compound  space group  case  functional  remark  result  experiment
K2CdSnS4  C2, #5  -  HSE  without LO-TO splitting  highest phonon wavenumber at q = 0 (without LO–TO splitting) 357 1/cm  -
NaAlMo2O8 (sodium aluminum molybdate)  P-3m1, #164  -  PET-MAD-S 1.6 (machine-learned potential)  -  elastic constant C44 15.43 GPa; Poisson's ratio (Hill) 0.290; longitudinal sound speed in the polycrystalline material 4.908 km/s; polycrystalline transverse sound velocity 2.667 km/s; θD from the mean sound velocity 368.2 K  -
CaMgZn2Ga  I-4m2, #119  -  r²SCAN  without LO-TO splitting  highest phonon wavenumber at q = 0 (without LO–TO splitting) 251 1/cm  -
TiVC  P4/nmm, #129  -  GGA-PBEsol  -  mean atomic volume 11.4 Å3/atom  -
MgCd3SeTe3  R3m, #160  +1.2% shear strain between [11-20] and [0001]  HSE  -  calculated smallest direct gap 1.635 eV; strain energy Es 0.195 meV/atom; shear stress τ 0.157 GPa  -
KGa2F7  Cmmm, #65  -  MS-PBEl  doubtful  harmonic mean of the directional hole effective masses 3.909 mₑ  -
V3Mn6ZnCd2  Cmmm, #65  -  GGA-PBEsol  doubtful  net magnetization 0.75 μB/atom  -
CaCl2-type platinic oxide  -  -1.5% uniaxial strain along [001]  PET-OMAD-S+D3(BJ) (machine-learned potential)  -  strain energy Es 2.483 meV/atom; axial stress under uniaxial loading (tensile positive) -5.116 GPa  -
CoNi3Cu2  P2/m, #10  -  PBEsol+SOC  -  calculated energy band gap 0.00 eV  -
Ti4CuGaN2  P-6m2  -  GGA-PBEsol  doubtful: two programs disagree under PBEsol  GH 66.85 GPa; polycrystalline Young's modulus (Hill) 177.3 GPa; Poisson's ratio (Hill) 0.326; longitudinal sound speed in the polycrystalline material 6.627 km/s; polycrystalline transverse sound velocity 3.366 km/s; θD from the mean sound velocity 485.1 K  -
Ti3Ga  I4/mmm, #139  -  r²SCAN  -  theoretical density 5.456 g/cm3; average nearest-neighbor distance 2.757 Å; cell parameter a 3.898 Å; lattice parameter c 8.544 Å; mean bond length between the Ga site and its 12 nearest neighbours 2.847 Å  -
Ba2CuAuO4  C2/m, #12  -  GGA-PBEsol  -  mean bond length between the Cu site and its 2 nearest neighbours 1.820 Å  -
CaMg5As4  P-3m1, #164  -  LDA  -  mean atomic volume 21.2 Å3/atom  -
Eu2Mg4AgAu  Amm2, #38  -  PBEsol+U  doubtful: it includes the strain energy of another functional's geometry  enthalpy of mixing ΔH_mix from the Cmcm end members EuMg2Au and EuMg2Ag 1.107 meV/atom  -
ordered In0.5Al0.5P  P3m1, #156  +3% biaxial strain in the (0001) plane, other dimensions held  HSE  -  calculated energy band gap 2.10 eV  In0.5Al0.5P (alloy, F-43m): smallest direct gap = 2.69 eV (film, 5 K)
Au3NbSe2STe  Cm, #8  -  HSE  -  theoretical density 7.331 g/cm3; average nearest-neighbor distance 2.474 Å; cell parameter a 8.600 Å; unit-cell parameter b 8.659 Å; lattice parameter c 6.105 Å; lattice angle β of the conventional cell 93.63 deg  -
BaS3 (barium trisulfide)  Aea2, #41  +1.2% uniaxial strain along [010]  DD-PBE0+SOC  -  calculated energy band gap 2.65 eV  BaS3 (P-421m): band gap = 2.51 eV (nanostructure, diffuse reflectance)
CuTa2Sb3  P-4m2, #115  -  GGA-PBEsol  without LO-TO splitting  highest phonon wavenumber at q = 0 (without LO–TO splitting) 204 1/cm  -
Mg2Zn2SnPbO8  C2/m, #12  -  r²SCAN  doubtful  harmonic mean of the directional hole effective masses 3.245 mₑ  -
In2GeF4  I4/mmm, #139  -  rVV10  -  θD from the mean sound velocity 226.0 K  -
AgSbSe3  Cmcm, #63  -  GGA-PBEsol  -  θD from the mean sound velocity 172.5 K  -
LuCuO2  P6_3/mmc, #194  -  PET-OMat-S+D3(BJ) (machine-learned potential)  -  elastic constant C44 33.39 GPa; Poisson's ratio (Hill) 0.312  -
Cu3InSb  P-6m2  -  r²SCAN+rVV10  -  D(E) averaged from about 0.2 eV below to about 0.2 eV above EF 0.363 states/eV per atom  -
HfGeO4 (hafnium germanate)  Pmmm, #47  -  HSE  -  calculated smallest direct gap 2.999 eV  -